Simulation summary

With r²SCAN, we obtain for AlGaP2 in Cm a hole mass (harmonic mean over directions) of 0.319 m_e.

In experiments on W2CoB2 (Immm), a = 3.177 Å (quoted experimental cell, on the paper's own axes). With GGA-PBEsol, we obtain for W2CoB2 in Immm a lattice constant a of 3.165 Å, a lattice constant b of 4.529 Å, a lattice constant c of 7.049 Å, a density of 14.73 g/cm³, a mean distance to the nearest neighbour of 2.091 Å and a shortest distance between two atoms of 1.872 Å.

Calculations on rock-salt CaSe (001) (8.8 Å film) with HSE06@PBE yield an ionization energy of 5.33 eV.

In experiments on bulk PbTe (rock salt, Fm-3m), the band gap is 0.32 eV (300 K). With GGA-PBE, we obtain for B1 PbTe (001) (16.1 Å film) a calculated band gap of 0.81 eV.

Calculations on F substituting for O (site 3 of 3) in SbPO5 in C2/c (1 in 20) with HSE (remark: doubtful: the run may have ended in a false, metastable or unconverged electronic or spin state) yield a net spin moment of the cell of 0.981 μB.

With rSCAN, we obtain for beta-BaCu2S2 (100) (5.8 Å film) a work function of 3.59 eV.

With GGA-PBEsol, we obtain for a (001)-cut slab of CuAuSn (about 13 Å thick ({001} on the underlying tetragonal axes), with In for the outermost Sn) a mean distance to the nearest neighbour of 2.684 Å, a height between the outermost atoms of 10.28 Å and a distance from a replaced site to the nearest atom of the rest of the film of 2.816 Å.

Calculations on the (11-20) surface of GaAlSb2 in R3m (4.3 Å film) with PBE+D3(BJ) yield an ionization energy of 4.94 eV.

With HSEsol, we obtain for Be2Zn3S2Te3 in Cm a calculated band gap of 1.32 eV.

Calculations on Pb3HfZrTiO9 in P3m1 with PBE+U (remark: doubtful) yield a hole mass (harmonic mean over directions) of 0.689 m_e.

Calculations on hexagonal TaB2 (11-20) (9.3 Å film) with rSCAN (remark: doubtful: it includes the strain energy of another functional's geometry) yield a surface energy of 2.33 J/m².

Calculations on Na2CdSnSe4 in C2/m with GGA-PBEsol (remark: doubtful: the gap is so narrow that the bands may be crossed or inverted) yield a calculated band gap of 0.07 eV.

With PBE+D3(BJ), we obtain for a two-dimensional (2D) nanosheet of InS in P6_3/mmc (1 layer) an ionization energy of 6.41 eV.

With HSE, we obtain for a two-dimensional (2D) nanosheet of Sc2Ge2S5 in P-3m1 (1 layer) a calculated smallest direct gap of 1.484 eV.

With PET-OMat-S (machine-learned potential), we obtain for a neutral vacant Cu site in CuGaS2 in P3m1 (under -4.5% of biaxial strain in the (0001) plane, 36-atom cell, from the pure elements) a formation energy of -0.16 eV.

Calculations on AlInO3 in R3c with r2SCAN+D3(BJ) (remark: doubtful: it includes the strain energy of another functional's geometry) yield an energy of mixing from In2O3 and Al2O3 in the R-3c structure of 44.44 meV/atom.

Calculations on a two-dimensional (2D) nanosheet of Bi4S3Se3 in Pm (1 layer) with PBE0@PBE yield an electron affinity of 3.85 eV.

With HSE06+D3(BJ)-ATM, we obtain for a two-dimensional (2D) nanosheet of Sn2AsPCl2 in Pm (2 layers) a calculated band gap of 1.03 eV.

Calculations on LaSnPb2 in P4/mmm with PET-OMat-S (machine-learned potential) yield a formation energy of -0.48 eV per atom.

Calculations on neutral Te on the As site in Ge2As2Te5 in P-3m1 (36-atom cell, from the pure elements) with LDA (remark: doubtful: it includes the strain energy of another functional's geometry) yield a formation energy of 0.42 eV.

Calculations on In substituting for Cr in Mo3CrN4 in P-3m1 (1 in 4) with GGA-PBE yield a lattice constant a of 2.863 Å, a lattice constant c of 11.27 Å and a mean distance from the doped site to its 6 nearest neighbours of 2.254 Å.

Calculations on TiNb2MoN4 (11-20) in P-6m2 (5.8 Å film) with GGA-PBEsol (remark: doubtful: it includes the strain energy of another functional's geometry) yield a surface energy of 2.78 J/m².

In the lab, bulk InSe (rhombohedral, R3m) shows a smallest direct gap of 1.35 eV. Calculations on a two-dimensional (2D) nanosheet of InSe in R3m (2 layers) with LDA yield a calculated smallest direct gap of 0.992 eV.

With GGA-PBEsol, we obtain for Mg4Se3Te (010) in Cm (6.5 Å film) a mean distance to the nearest neighbour of 2.548 Å, a distance between the film's outermost nuclei of 4.958 Å and a shortest distance between two atoms of 2.491 Å.